DFT results

1. TaCuGa2 (space group P4/mmm): r2SCAN meta-GGA incompressibility 160 GPa
2. PbHfN2 (space group P4/nmm, tetragonal), on the lattice of BaHfN2: DFT (PBEsol) calculated direct gap E_g,dir 0.608 eV
3. BeMg3Te4 (space group P-4m2, tetragonal): EV93 m_e* 0.35 m_e
4. Ga2AlN2As (space group P3m1, trigonal), on the lattice of Ga2AlN2P: HSE06 hybrid DFT calculated E_gap 0.00 eV
5. C16H8N2 (space group P-1, triclinic), at 1 GPa: HSE06+D3(BJ) volume 9.5 Å3/atom; vs measured: C16H8N2 (P-1) at ambient pressure: volume 10.40 Å³/atom (293 K, diffraction)
6. VWGe4 (space group C2/m), -1.6% biaxial strain in the (100) plane: DFT-LDA near-Fermi-level density of states (DOS, window half-width ≈ 0.2 eV) 0.377 states/eV per atom
7. BeHgZn2S3Se (space group Cm, monoclinic): RS-DDH calculated direct gap E_g,dir 2.280 eV
8. K2LiGaF6 (space group Fm-3m, cubic): revPBE0 calculated direct gap E_g,dir 9.741 eV